DFT results

PrBr3 (P63/m) by r2SCAN+rVV10 -> volume 30.3 Å³ per atom [measured: volume 29.59 Å³/atom (diffraction)]